Computed values

NbMo2N3 in P-6m2, no. 187 was studied in r²SCAN, where its V/N equals 10.3 Å³ per atom.

barium monoferrite (BaFe2S4) in I4/m (+2% uniaxial strain along [100]) was studied in CHGNet 0.3.0 (machine-learned potential), where its V/N equals 21.1 Å³ per atom.

Within Stillinger-Weber (force field), Zn2SSe in P-4m2, no. 115 (-1.5% axial strain in the [100] direction) is found to have a V/N of 21.4 Å³ per atom.

Within PBE+D3(BJ), AlBP2 in P-3m1, no. 164 (remark: doubtful: the cell's symmetry or starting geometry may have kept it from a lower structure) is found to have a V/N of 15.0 Å³ per atom.

Within GGA-PBEsol, PbGeCO in R3m, no. 160 is found to have a V/N of 15.8 Å³ per atom.

K3InCl6 in Fm-3m, no. 225 was studied in GGA-PBEsol, where its V/N equals 31.4 Å³ per atom. In experiments on K3InCl6 (P21/c), the volume is 27.65 Å³/atom (295 K, diffraction).

FeSi-type RuSi in P213 was studied in LDA, where its V/N equals 12.7 Å³ per atom.

Within GGA-PBEsol, HfZr2O6 in Immm, no. 71 (4 GPa) is found to have a V/N of 10.6 Å³ per atom.

Ge2SbAuTe5 in P3m1, no. 156 was studied in SevenNet-l3i5 (machine-learned potential), where its V/N equals 28.6 Å³ per atom.

oP10-chromium tetraboride was studied in LDA, where its V/N equals 7.1 Å³ per atom. In the lab, CrB4 (Immm) shows a volume of 7.45 Å³/atom (diffraction).

AlB5N4Sb2 in Cm was studied in PET-OMAD-S (machine-learned potential), where its V/N equals 13.6 Å³ per atom.

SnGe in Imm2 (+3.6% uniaxial strain along [010]) was studied in PET-OMAD-S (machine-learned potential), where its V/N equals 29.0 Å³ per atom.

Ta3VO10 in Pm (at 20 GPa) was studied in GGA-PBEsol, where its V/N equals 12.3 Å³ per atom.

InAlPSb in P3m1, no. 156 was studied in GGA-PBE, where its V/N equals 27.9 Å³ per atom.

Within GGA-PBEsol, PbSi3C2Ge2 in Cm, no. 8 is found to have a V/N of 17.9 Å³ per atom.

Within PET-MAD-S 1.6 (machine-learned potential), Al6Sb5As in Pm, no. 6 (+3% axial strain in the [100] direction) is found to have a V/N of 28.8 Å³ per atom.